Computed values

Within SevenNet-l3i5 (machine-learned potential), HfTl₂Cl₂Br₄ in #12 is found to have a heat of formation of -1.40 eV/atom.
monoclinic hafnium dioxide in #14 (+2.25% shear, axes [001] and [010]) was studied in GW (G₀W₀@r2SCAN), where its calculated minimum vertical band gap equals 5.916 eV. As measured, unstrained HfO2 (monoclinic, P21/c) has a smallest direct gap of 5.61 eV (powder, 300 K, diffuse reflectance).